{"formula": "Sn", "sg": "Pm-3n", "xc": "r2SCAN", "volume [Å3/atom]": 27.8, "experiment": "Sn (I41/amd): volume 27.06 Å³/atom (298 K, diffraction)"}
{"formula": "PdCoN3", "sg": "R3c", "xc": "PET-OMAD-S (machine-learned potential)", "volume [Å3/atom]": 9.3}
{"formula": "PbAu2Sb", "sg": "P4/mmm", "xc": "rSCAN", "volume [Å3/atom]": 24.5}
{"formula": "AgNiNb6", "sg": "Pm-3", "xc": "HISS+SOC", "volume [Å3/atom]": 16.9}
{"formula": "MoCdN2", "sg": "P63mc", "xc": "PBEsol", "volume [Å3/atom]": 11.7}
{"formula": "Bi2Ag8Sb", "sg": "C2/m", "xc": "r2SCAN", "volume [Å3/atom]": 21.7}
{"formula": "Sn2InCu4Sb", "sg": "Pmm2", "xc": "r2SCAN", "volume [Å3/atom]": 18.2}
{"formula": "Gd2B3C2", "sg": "Cmmm", "case": "uniaxial [001] strain of -0.75%", "xc": "CHGNet 0.3.0 (machine-learned potential)", "volume [Å3/atom]": 12.3}
{"formula": "Zn3Cd2STe4", "sg": "R3m", "xc": "PET-MAD-S 1.6 (machine-learned potential)", "volume [Å3/atom]": 29.2}
{"formula": "1T-stannic selenide", "xc": "PBEsol", "volume [Å3/atom]": 25.8, "experiment": "volume 25.73 Å³/atom (diffraction)"}
{"formula": "RuIn3", "sg": "P42/mnm", "case": "-1.5% biaxial strain in the (110) plane", "xc": "HSE06", "volume [Å3/atom]": 21.9}
{"formula": "AuPt6Cr", "sg": "P4/mmm", "case": "opposite spins on successive (001) layers", "xc": "PBEsol", "volume [Å3/atom]": 14.9}
{"formula": "GaTi3", "sg": "Cmcm", "xc": "r2SCAN", "volume [Å3/atom]": 16.2, "experiment": "GaTi3 (P63/mmc): volume 16.54 Å³/atom (diffraction)"}
{"formula": "NiPtAu2Ag4", "sg": "Pm", "xc": "PBEsol", "volume [Å3/atom]": 15.7}
{"formula": "ReMoNb2Se8", "sg": "P3m1", "case": "-3% equibiaxial strain in (0001)", "xc": "r2SCAN+rVV10", "volume [Å3/atom]": 20.4}
{"formula": "BaSbAs2", "sg": "C2/m", "case": "at 4 GPa", "xc": "PBEsol", "volume [Å3/atom]": 26.2}
{"formula": "Zr6Y2SO", "sg": "Fm-3m", "xc": "PBEsol", "volume [Å3/atom]": 21.3}
{"formula": "Au4CuSn4", "sg": "I-42m", "xc": "PBEsol", "volume [Å3/atom]": 21.5}
{"formula": "Sn4S3Te", "sg": "Amm2", "xc": "AM05", "volume [Å3/atom]": 26.2}
{"formula": "Zn2Cd3MgS6", "sg": "Cm", "xc": "PBEsol", "volume [Å3/atom]": 22.5}
{"formula": "AlAgSiTe2Se2", "sg": "P1", "xc": "PBEsol", "volume [Å3/atom]": 27.2}
{"formula": "monoclinic TaBiBa2O6", "case": "uniaxial [010] strain of -4.5%", "xc": "HSE06", "volume [Å3/atom]": 15.4}
{"formula": "Pt7V", "sg": "Fm-3m", "xc": "r2SCAN", "volume [Å3/atom]": 15.2}
{"formula": "CoFe7", "sg": "Fm-3m", "xc": "EAM (force field)", "volume [Å3/atom]": 11.7}